Simulation summary

HSE06 predicts that Zn14FeS6Se9 (P1) has a lattice constant a of 6.857 Å, a lattice constant b of 9.684 Å and a lattice constant c of 10.46 Å.
HSE06 gives UPbO4 (Pbcm) a lattice constant a of 5.588 Å, a lattice constant b of 7.979 Å and a lattice constant c of 8.249 Å.
r2SCAN gives Mg2HfTiN4 (P2/m) a lattice constant a of 5.351 Å, a lattice constant b of 3.099 Å, a lattice constant c of 5.357 Å, a density of 6.563 g/cm³, a mean distance to the nearest neighbour of 2.151 Å and a mean distance from N to its 6 nearest neighbours of 2.189 Å.
PBEsol gives Y substituting for Sc in ScTiCo2 (P4/mmm) (1 in 8) a lattice constant a of 2.992 Å, a lattice constant c of 6.188 Å, a mean distance from the doped site to its 14 nearest neighbours of 2.899 Å and a change in volume per atom of 1.361 %.
r2SCAN gives Rh5Ge2Si (Pbam) a lattice constant a of 5.451 Å, a lattice constant b of 10.33 Å and a lattice constant c of 3.923 Å.
r2SCAN gives CaCoGa6 (P4/mmm) a lattice constant a of 4.130 Å and a lattice constant c of 8.237 Å.
r2SCAN predicts that P substituting for Bi (9-fold site) in La7Bi3N2 (I4/mmm) (1 in 6) has a lattice constant a of 5.059 Å, a lattice constant c of 26.66 Å and a change in volume per atom of -1.937 %.
r2SCAN+D3(BJ) gives SnSSe (P63mc) a lattice constant a of 3.743 Å and a lattice constant c of 12.15 Å.
r2SCAN predicts that an iodine-for-sulfur substitution (I_S) (site 1 of 2) in Zn3S2Te (P3m1) (doped with 25% iodine) has a lattice constant a of 4.048 Å, a lattice constant c of 10.49 Å, a mean distance from the doped site to its 4 nearest neighbours of 2.912 Å and a change in volume per atom of 10.71 %.
r2SCAN gives S substituting for Se in a sheet of TaSe2 (1 in 24) (remark: doubtful: the cells may differ in a second way, such as a distortion that only some of them made, so their differences needn't come from the stated change) a lattice constant a of 3.468 Å, a height between the outermost atoms of 3.496 Å and a change in area per atom of 0.024 %.
r2SCAN predicts that an iodine-for-tellurium substitution (I_Te) (site 1 of 2) in Y6ZnTe3S2 (C2/m) (substituted fraction x = 1/9) has a lattice constant a of 7.146 Å, a lattice constant b of 12.35 Å, a lattice constant c of 7.457 Å, a mean distance from the doped site to its 6 nearest neighbours of 3.206 Å and a change in volume per atom of 0.221 %.
r2SCAN gives Sn substituting for Ga (site 3 of 7) in Ga7P5Sb2 (Cm) (1 in 21) a lattice constant a of 6.968 Å, a lattice constant b of 4.024 Å, a lattice constant c of 23.03 Å, a mean distance from the doped site to its 4 nearest neighbours of 2.663 Å and a change in volume per atom of 1.734 %.
r2SCAN gives Ti3Au4 (I4/mmm) a lattice constant a of 3.371 Å and a lattice constant c of 20.75 Å.
r2SCAN predicts that a gallium-for-aluminum substitution (Ga_Al) (11-fold site) in MgPtAl5 (P4/mmm) (substituted fraction x = 1/20) has a lattice constant a of 4.219 Å, a lattice constant c of 6.788 Å, a mean distance from the doped site to its 11 nearest neighbours of 2.858 Å and a change in volume per atom of 0.024 %.
r2SCAN predicts that a silicon-for-arsenic substitution (Si_As) (site 2 of 2) in In7As4Sb3 (R3) (substituted fraction x = 1/8) has a lattice constant a of 11.75 Å, a lattice constant c of 10.94 Å, a mean distance from the doped site to its 4 nearest neighbours of 2.585 Å and a change in volume per atom of -0.400 %.
PBEsol predicts that a lead-for-barium substitution (Pb_Ba) (site 2 of 2) in Ba2BiNbO6 (C2/c) (substituted fraction x = 1/8) has a lattice constant a of 8.572 Å, a lattice constant b of 8.508 Å, a lattice constant c of 8.538 Å and a change in volume per atom of 0.560 %.
rVV10 gives a silicon-for-carbon substitution (Si_C) (site 2 of 2) in C3N (Cmmm) (substituted fraction x = 1/24) a lattice constant a of 4.379 Å, a lattice constant b of 7.573 Å, a lattice constant c of 6.323 Å, a mean distance from the doped site to its 3 nearest neighbours of 1.691 Å and a change in volume per atom of 4.795 %.
HSE06 gives an antimony-for-selenium substitution (Sb_Se) in a sheet of ordered GaSe0.5S0.5 (substituted fraction x = 1/8) a lattice constant a of 3.728 Å, a lattice constant b of 6.449 Å, a height between the outermost atoms of 4.868 Å, a mean distance from the doped site to its 3 nearest neighbours of 2.579 Å and a change in area per atom of 2.216 %.
r2SCAN gives WAl12 (Im-3) a lattice constant a of 7.539 Å. In experiments on WAl12 (Im-3), a = 7.58 Å (powder diffraction).
PBEsol gives a (100) film of Ag4Zn5 (about 8 Å thick ({110} on the underlying cubic axes)) a lattice constant a of 4.039 Å, a lattice constant b of 8.200 Å, a mean distance to the nearest neighbour of 2.650 Å and a height between the outermost atoms of 6.784 Å.
r2SCAN predicts that Ba6IrO2 (C2/m) has a lattice constant a of 15.05 Å, a lattice constant b of 4.425 Å, a lattice constant c of 12.30 Å, a density of 4.286 g/cm³, a mean distance to the nearest neighbour of 2.660 Å and a β of the conventional cell of 97.53 °.
r2SCAN gives a zirconium-for-titanium substitution (Zr_Ti) in LiNbO3-type MgTiO3 (R3c) (substituted fraction x = 1/8) a lattice constant a of 5.095 Å, a lattice constant c of 13.82 Å, a mean distance from the doped site to its 3 nearest neighbours of 2.007 Å and a change in volume per atom of 1.750 %.
r2SCAN predicts that TaPt7 (C2/m) has a lattice constant a of 8.903 Å, a lattice constant b of 3.914 Å and a lattice constant c of 7.957 Å.
r2SCAN gives a bismuth-for-tin substitution (Bi_Sn) (site 1 of 4) in ordered Si0.5Sn0.5 (P3m1) (substituted fraction x = 1/16) a lattice constant a of 4.275 Å, a lattice constant c of 13.89 Å, a mean distance from the doped site to its 4 nearest neighbours of 2.722 Å and a change in volume per atom of 1.151 %.
r2SCAN gives an oxygen-for-boron substitution (O_B) in NiB (Cmcm) (doped with 25% oxygen) a lattice constant a of 3.369 Å, a lattice constant b of 7.564 Å, a lattice constant c of 2.722 Å, a mean distance from the doped site to its 2 nearest neighbours of 1.427 Å and a change in volume per atom of 9.147 %.
r2SCAN gives Fe substituting for Li in ferroelectric LiNbO3 (R3c) (1 in 8) a lattice constant a of 5.149 Å, a lattice constant c of 13.90 Å, a mean distance from the doped site to its 6 nearest neighbours of 2.107 Å and a change in volume per atom of 0.586 %.
r2SCAN predicts that HfPtNiZn (I-4m2) has a lattice constant a of 3.982 Å, a lattice constant c of 7.484 Å, a density of 13.93 g/cm³, a mean distance to the nearest neighbour of 2.732 Å and a shortest distance between two atoms of 2.732 Å.
r2SCAN predicts that a bismuth-for-tellurium substitution (Bi_Te) (site 1 of 3) in Ag2SnTe3 (Fdd2) (substituted fraction x = 1/12) has a lattice constant a of 9.149 Å, a lattice constant b of 27.55 Å, a lattice constant c of 12.78 Å, a mean distance from the doped site to its 4 nearest neighbours of 2.880 Å and a change in volume per atom of -0.105 %.
r2SCAN predicts that a palladium-for-copper substitution (Pd_Cu) in Pt5Cu2Ga (Pbam) (substituted fraction x = 1/8) has a lattice constant a of 5.412 Å, a lattice constant b of 10.77 Å, a lattice constant c of 3.932 Å, a mean distance from the doped site to its 12 nearest neighbours of 2.758 Å and a change in volume per atom of 0.731 %.
r2SCAN gives a tungsten-for-titanium substitution (W_Ti) in Hf2Nb2TiC5 (R3m) (substituted fraction x = 1/4) a lattice constant a of 3.191 Å, a lattice constant c of 39.07 Å, a mean distance from the doped site to its 6 nearest neighbours of 2.203 Å and a change in volume per atom of -0.116 %.
r2SCAN gives MgScCu2Ga2 (P-3m1) a lattice constant a of 4.257 Å and a lattice constant c of 6.113 Å.
r2SCAN predicts that Au13Cu3 (Amm2) has a lattice constant a of 8.002 Å, a lattice constant b of 7.941 Å and a lattice constant c of 8.332 Å.